DFT results

compound, space group, system, method, remark, result, lab value
tetragonal VTaC2, "P4/mmm, no. 123", -, DFT-r2SCAN, without LO-TO splitting, highest-frequency Γ mode without LO–TO splitting 689 cm-1, -
rock-salt cadmium(II) oxide, -, -, MACE-MPA-0 (machine-learned potential), -, VRH shear modulus G 42.13 GPa; Young's modulus E in the Hill approximation 113.4 GPa; elastic modulus C11 179.0 GPa; elastic modulus C12 94.86 GPa; elastic modulus C44 42.18 GPa; Poisson's ratio (Voigt–Reuss–Hill average) 0.346, -
trigonal ordered Cs0.5K0.5Br, "P-3m1, no. 164", "(11-20) face, film thickness 4.7 Å", HSE06@PBE, -, ionization potential (IP) 7.01 eV, -
hexagonal ordered W0.5Mo0.5Te2, "P-6m2, no. 187", -, PBE+D3(BJ), -, cell parameter a 3.489 Å; lattice parameter c 13.67 Å, -
chalcopyrite beryllium silicon nitride, "I-42d, no. 122", "neutral interstitial hydrogen, 32 atoms per supercell, pure elements as reference", PBE+D3(BJ), doubtful: it includes the strain energy of another functional's geometry, E_form 3.11 eV, -
WMoS4, Cm, -, HSE06@PBE, -, calculated VBM–CBM gap 1.49 eV, "WMoS4 (alloy, P63/mmc): band gap 1.4 eV (photoluminescence at ambient conditions)"
hafnium(IV) selenide, -, two-dimensional structure, DFT-HSE06, -, electron affinity (EA) 4.78 eV, -
rhombohedral ordered Mg0.5Zn0.5Te, "R3m, no. 160", "(11-20) face, film thickness 6.6 Å", DFT-PBEsol, -, electron affinity (EA) 3.64 eV, -
rhombohedral Cu3TeS3Cl, "R3m, no. 160", "bromine at the chlorine position, sublattice concentration 1/4", DFT-PBEsol, -, ΔE_sub 0.31 eV, -
laurite (ruthenium disulphide), -, -, DFT-r2SCAN, -, calculated widest band gap in the vicinity of the Fermi level 0.897 eV; calculated HOMO-LUMO energy gap ΔEHL 0.897 eV, "band gap 1.22 eV (single crystal, optical absorption)"
CsAg3S2, C2/m, "(100) surface, 7.3 Å film", DFT-r2SCAN, -, electron affinity (EA) 2.95 eV, -
Nb5Te2S2, C2/m, -, DFT-PBEsol, -, DOS within ~0.4 eV of EF 0.568 states/eV per atom, -